When tetragonal Ti<sub>4</sub>AlN<sub>5</sub> (I4/mmm) is calculated with r²SCAN, the average volume per atom is 9 Å³/atom. We ran r2SCAN+rVV10 on LiSc2AuSn2 (P-4m2) and found that its net spin moment is 0.0 μB per atom. We ran the learned potential PET-MAD on monoclinic CuAg<sub>2</sub>BaTe<sub>3</sub> (C2/m) and found that its E(lowest other structure found) − E(crystal) from an ML potential at its own optimized geometries is 0.0 meV atom⁻¹. When tetragonal rubidium auride (P4<sub>2</sub>/mmc) is calculated with r²SCAN, the formation energy per atom is -0.2 eV atom⁻¹. We ran HSE06 on monoclinic NaAsS<sub>2</sub> (P2<sub>1</sub>) and found that its calculated direct band gap is 2.22 eV. Measurements on NaAsS2 (P21/c) find a band gap of 2.23 eV. We ran the Bethe-Salpeter equation (on r2SCAN's bands) on rhombohedral CdClF (R-3m) and found that its BSE binding energy of the lowest singlet exciton is 0.564 eV, its E(first bright exciton) − E(S<sub>1</sub>) is 0.000 meV, its total oscillator strength f<sub>tot</sub> of the first bright exciton is 1.80 per nm³ and its exciton singlet–triplet splitting is 71.6 meV. We ran r²SCAN on Na4MgCr3O12 (C2/c) and found that its average volume per atom is 13 Å³/atom. When CsSbO2 (C2/c) is calculated with a calculation of effective masses (r2SCAN on HSE06's structure, without spin-orbit coupling), the average effective mass of holes with the r²SCAN functional is 3.14 m_0, the electron DOS mass is 1.54 m_0, the smallest principal value of the conduction-band effective mass tensor is 0.78 m_0, the electron effective mass in the heaviest direction is 1.34 m_0, the vertical energy gap from the conduction band edge to the next band up is 0.99 eV and the hole density-of-states effective mass is 7.99 m_0. When CsHgBO3 (P213) is calculated with r²SCAN, the CBM effective mass is 0.35 m_0. We ran r2SCAN, from the Fermi surface on rhombohedral Au<sub>7</sub>K<sub>4</sub>Ge<sub>2</sub> (R-3m) and found that its average Drude plasma frequency is 2.58 eV. When trigonal Pt<sub>2</sub>ThKSb<sub>2</sub> (P-3m1) is calculated with r²SCAN, the average volume per atom is 28 Å³/atom. We ran r2SCAN+rVV10 on KSbF6 (Ia-3) and found that its formation energy per atom is -2.8 eV atom⁻¹. When orthorhombic K<sub>2</sub>GeBr<sub>2</sub>Cl<sub>2</sub> (Pbam) is calculated with HSE06, the calculated electronic band gap is 3.4 eV. When CaMn2Pt3 (P6/mmm) is calculated with r²SCAN, the rms group velocity of electrons at the Fermi energy is 4.63 10⁵ m/s and the majority-minus-minority spin difference in the squared Drude plasma frequency Δ(ω_p²) is 0.0 eV². We ran r²SCAN on monoclinic Na<sub>3</sub>AlP<sub>2</sub>O<sub>8</sub> (C2/c) and found that its total (electronic + ionic) dielectric constant is 8. When orthorhombic TaCuTl<sub>2</sub>Se<sub>4</sub> (Fddd) is calculated with PBE, the formation energy per atom is -0.6 eV atom⁻¹. When orthorhombic InCN<sub>2</sub>F (Pmmm) is calculated with HSE06, the average volume per atom is 15 Å³/atom. We ran r²SCAN on trigonal Al<sub>2</sub>K<sub>2</sub>As<sub>2</sub>O<sub>7</sub> (P-3m1) and found that its electronic dielectric permittivity ε<sub>el</sub> (r2SCAN meta-GGA) is 2.73. When trigonal palladium thiophosphate (P-3m1) is calculated with r²SCAN, the average volume per atom is 24 Å³/atom. Measurements on Pd3P2S8 (P-3m1) find a volume of 22.54 Å³/atom (diffraction). We ran r²SCAN on trigonal PdBa<sub>2</sub> (P-3m1) and found that its average volume per atom is 47 Å³/atom. When hexagonal Ru<sub>3</sub>Zr<sub>3</sub>SiP<sub>2</sub> (P-62m) is calculated with PBEsol, the average volume per atom is 15 Å³/atom. We ran r²SCAN on tetragonal Bi<sub>2</sub>Pd (I4/mcm) and found that its calculated density is 11.84 g/cc, its signed distance to the hull of all other phases (positive above) is 84 meV atom⁻¹, its atomization energy per atom is 3.02 eV atom⁻¹ and its Fermi-level density of states is 0.45 per eV per atom. Experimentally, Bi2Pd (froodite, C2/m) has a density of 11.5 g/cm³ (synthetic, measured). When tetragonal ReHf<sub>2</sub> (I4/mmm) (wavelength: 800, thickness: 10) is calculated with PBEsol, from the optical spectrum, the plasma frequency of the Drude term is 4.59 eV. We ran r²SCAN on orthorhombic MnZrSi (Pnma) and found that its maximum magnetic moment on an individual atom is 3.23 μ_B, its magnetization is 0.00 T, its magnitude of the spin polarisation P at the Fermi energy is 0.0 % and its energy of the lowest non-ferromagnetic order relative to the ferromagnetic state is -71 meV per magnetic atom. We ran r²SCAN on cubic YSrS<sub>2</sub> (Fd-3m) and found that its minimum plasma energy over polarizations is 4.17 eV, its integrated solar absorptance A<sub>sol</sub> of an optically flat surface is 46 %, its −ε<sub>1</sub>/ε<sub>2</sub> at 633 nm is 1.15, its reflectance (633 nm) is 49 %, its luminous transmittance in daylight (10 nm film) is 91 % and its polarised reflectance contrast ΔR at 633 nm is 0 points. When cubic AlFeIr<sub>2</sub> (Fm-3m) is calculated with phonons alone in PBEsol, with the spins held in order, at 300 K, the intrinsic (phonon-limited) resistivity ρ at 300 K is 7.71 μΩ-cm and the electron MFP for e-ph scattering ℓ<sub>e</sub>-ph(300 K) is 43.3 nm. When Ba5Ga (P4/mmm) is calculated with r²SCAN, the calculated density is 3.80 g/cc, the atomization energy per atom is 2.32 eV atom⁻¹ and the Fermi-level density of states is 0.836 per eV per atom. We ran r²SCAN on tetragonal BaNa<sub>2</sub>SiO<sub>4</sub> (I-42m) and found that its calculated density is 4.07 g/cc, its signed distance to the hull of all other phases (positive above) is 32 meV atom⁻¹ and its atomization energy per atom is 5.20 eV atom⁻¹. When tetragonal In<sub>2</sub>Sr<sub>4</sub>N (I4<sub>1</sub>/amd) is calculated with r2SCAN+rVV10, the average volume per atom is 30 Å³/atom. We ran r²SCAN on Sc2Zr2Pt3Cu (Pn-3m) and found that its average volume per atom is 18 Å³/atom. We ran HSE06 on orthorhombic PdK<sub>2</sub>S<sub>2</sub> (Immm) and found that its calculated direct band gap is 2.81 eV, its calculated density is 3.39 g/cc and its signed distance to the hull of all other phases (positive above) is -59 meV atom⁻¹. When chalcopyrite copper aluminium diselenide (I-42d) is calculated with r²SCAN, the electronic dielectric permittivity ε<sub>el</sub> (r2SCAN meta-GGA) is 6.88. As measured, CuAlSe2 (I-42d) has an electronic permittivity of 6.3 (298 K, from refractive index squared).